Simulation summary

At the GGA-PBEsol level, wurtzite GaN (+2% biaxial strain in the (0001) plane) shows a calculated band gap Eg of 1.67 eV. Measurements on unstrained GaN (2H, P63mc) find a band gap of 3.39 eV (300 K).
According to HSE06@PBE, Na₂SO in P6̄m2, No. 187 (at 5 GPa) has a calculated band gap Eg of 2.32 eV.
At the GGA-PBE level, SnGeSi₁₄ in P4̄2m, No. 111 (+1.5% uniaxial strain along [001]) shows a calculated band gap Eg of 0.28 eV.
At the GW (G0W0@PBE) level, ZnMgO₂ in R3̄m, No. 166 (-3% uniaxial strain along [0001], other dimensions held) shows a calculated band gap Eg of 4.85 eV. In the lab, Mg0.5Zn0.5O (alloy) shows a band gap of 4.5 eV (film, metastable solid solution).
At the r2SCAN+D3(BJ) level, wurtzite InAs (on the lattice of InP) shows a calculated band gap Eg of 0.56 eV. Experimentally, InAs (wurtzite, P63mc) has a band gap of 0.44 eV (nanostructure, 300 K, polarized photocurrent spectroscopy).
According to HSE06@PBE, AlGaO₃ in R32, No. 155 has a calculated band gap Eg of 5.84 eV. In the lab, AlGaO3 (alloy, R-3c) shows a band gap of 6.45 eV (film, XPS energy-loss onset).
According to LDA (VWN), TiZrPb₂O₆ in Pmm2, No. 25 has a calculated band gap Eg of 2.28 eV.
At the HSE06@PBE level, Na6AsPSe8 in P-4 (+1.5% biaxial strain in the (001) plane) shows a calculated band gap Eg of 1.54 eV.
According to PBE0@PBE, Si3GeO8 in Pmmm (+0.5% uniaxial strain along [100]) has a calculated band gap Eg of 6.82 eV.
According to revPBE, BiScO₃ in R3c, No. 161 has a calculated band gap Eg of 3.19 eV.
According to HSE06@PBE, Cd₂STe in P4̄m2, No. 115 (+0.5% biaxial strain in the (110) plane) has a calculated band gap Eg of 1.11 eV.
At the HSE level, Sr2ZrTiO6 in P4/mmm shows a calculated band gap Eg of 3.90 eV.
At the AM05 level, Nb₃Ta₂C₅ in R3̄m, No. 166 shows a calculated band gap Eg of 0.00 eV.
According to PBE0@PBE, CaK₂SiO₄ in I4̄2m, No. 121 has a calculated band gap Eg of 5.83 eV.
According to PBE0@PBE, Ge3S2Se in P-3m1 (remark: doubtful: the step to a band edge, which was taken from another method's bands, may not hold here) has a calculated band gap Eg of 0.28 eV.
According to GGA-PBE, Pt4GeSi3 in Cmc21 (+0.5% biaxial strain in the (001) plane) has a calculated band gap Eg of 0.00 eV.
According to DFT-LDA, GaP in P6₃/mmc, No. 194 (at 3 GPa) has a calculated band gap Eg of 0.00 eV. In experiments on GaP (phase not stated) at ambient pressure, the band gap is 2.24 eV (indirect, fundamental absorption edge).
At the PW91 level, NiPtFe in P3m1, No. 156 (+1% biaxial strain in the (0001) plane) shows a calculated band gap Eg of 0.00 eV.
At the DFT-LDA level, ZnMgF₄ in Cmmm, No. 65 (+1.6% uniaxial strain along [010]) shows a calculated band gap Eg of 4.83 eV.
According to GGA-PBE, AlSc₇N₈ in C2/m, No. 12 (remark: doubtful: so small a gap may close between the k-points) has a calculated band gap Eg of 0.08 eV.
According to PBE0, MgS₂ in R3̄m, No. 166 (started as R-3m) has a calculated band gap Eg of 2.75 eV.
At the HSEsol level, GaInAsP in Pmm2, No. 25 shows a calculated band gap Eg of 1.06 eV.
At the HSE06@PBE level, GeSiC₂ in P3m1, No. 156 shows a calculated band gap Eg of 2.61 eV.
At the PBE+D3(BJ) level, 3R-GaSe (+1.6% biaxial strain in the (0001) plane) shows a calculated band gap Eg of 0.42 eV. Experiment gives unstrained GaSe (R3m) a band gap of 2.0 eV.